Computed values

At the DFT-PBE level, LuRbBr₄ (Cmc2₁, no. 36) shows a cell volume per atom of 38.7 Å^3/atom.
According to r2SCAN+rVV10, layered perovskite ZnK₂F₄ has a cell volume per atom of 15.0 Å^3/atom. In experiments on it, the volume is 15.42 Å³/atom (diffraction).
According to DFT-r2SCAN, Os₃Ca₂Li (R-3m, no. 166) has a cell volume per atom of 18.0 Å^3/atom.
At the r2SCAN+U+V (U and V by linear response) level, Mn₂Li₂OTe₂ (I4/mmm, no. 139) (element: Mn) shows a highest r2SCAN+U+V on-site magnetic moment of 4.18 Bohr magnetons.
At the DFT-r2SCAN level, MnCN2 (P63/mmc) shows a crystallographic density Dx of 3.48 g/cm3, an energy relative to competing phases of -12 meV per atom and an E_coh of 5.41 eV atom⁻¹.
According to r2SCAN+rVV10, TlGeBr₃ (Pnma, no. 62) has a formation enthalpy of -0.74 eV atom⁻¹.
According to r2SCAN+rVV10, K₂S₂ (P-62m, no. 189) has a theoretical Eg of 1.74 eV.
At the DFT-r2SCAN level, BeCuAs (F-43m, no. 216) shows a cell volume per atom of 14.2 Å^3/atom.
At the r2SCAN+rVV10 level, CrTeI (I4₁md, no. 109) shows a theoretical Eg of 0.61 eV.
According to DFT-PBE, Hf4TiGa3 (I4/mcm) has a cell volume per atom of 18.9 Å^3/atom.
At the DFT-PBEsol level, AcBC₂N₂ (P2₁/m, no. 11) shows a formation enthalpy of -0.26 eV atom⁻¹.
According to r2SCAN+U, MnGeO4 (Cmmm) has a max. atomic moment of 2.57 Bohr magnetons, a saturation magnetic polarisation Js of 0.00 T and an E(lowest non-FM order) − E(FM) of -7 meV per magnetic atom.